Q: What does revTPSS give for half-Heusler HfCoSb?
A: The cell volume per atom is 17.9 Å^3/atom.

In experiments on TiNiSb (F-43m), the volume is 16.92 Å³/atom (diffraction).
Task: estimate the revTPSS result for TiNiSb (F-43m, #216).
Answer: cell volume per atom 16.9 Å^3/atom

Task: estimate the r2SCAN+rVV10 result for LuTa<sub>6</sub>Cl<sub>18</sub> (R-3, #148).
Answer: cell volume per atom 24.5 Å^3/atom

Task: estimate the r2SCAN+rVV10 result for Ba<sub>4</sub>PtCuZn<sub>2</sub> (Amm2, #38).
Answer: cell volume per atom 36.5 Å^3/atom

Q: What does r2SCAN+rVV10 give for Tl2PaSnSe4 (P2/m)?
A: The cell volume per atom is 29.9 Å^3/atom.

Task: estimate the r2SCAN+U result for Ba<sub>3</sub>NiO<sub>4</sub> (R-3, #148).
Answer: cell volume per atom 18.5 Å^3/atom

Task: estimate the revTPSS result for cubic boron antimonide.
Answer: cell volume per atom 17.9 Å^3/atom

Task: estimate the r2SCAN+rVV10 result for Cs<sub>8</sub>I<sub>3</sub>Br<sub>4</sub> (C2/m, #12).
Answer: cell volume per atom 55.2 Å^3/atom

Q: What does DFT (r2SCAN) give for NiAu<sub>4</sub> (C2/m, #12)?
A: The cell volume per atom is 16.3 Å^3/atom.

When Dy (P63/mmc) is measured, the volume is 31.52 Å³/atom (diffraction).
Q: What does r2SCANh give for hcp Dy (P63/mmc)?
A: The cell volume per atom is 32.6 Å^3/atom.

Experimentally, Er (P63/mmc) has a volume of 30.50 Å³/atom (43 K, diffraction).
Task: estimate the hybrid DFT (HSE06) result for hcp erbium.
Answer: cell volume per atom 31.9 Å^3/atom

Task: estimate the DFT (r2SCAN) result for Sr<sub>4</sub>BiO<sub>6</sub> (R-3c, #167).
Answer: cell volume per atom 16.5 Å^3/atom

Q: What does DFT (r2SCAN) give for MnN (manganese mononitride) (P6<sub>3</sub>/mmc, #194)?
A: The cell volume per atom is 10.7 Å^3/atom.

Task: estimate the r2SCAN+rVV10 result for La7P5S (Cmcm).
Answer: cell volume per atom 28.1 Å^3/atom

Q: What does DFT (r2SCAN) give for BiGeTeO6 (P-31c)?
A: The cell volume per atom is 13.2 Å^3/atom.

Q: What does r2SCAN+rVV10 give for Ba<sub>5</sub>Sb<sub>2</sub>P (Pnma, #62)?
A: The cell volume per atom is 39.8 Å^3/atom.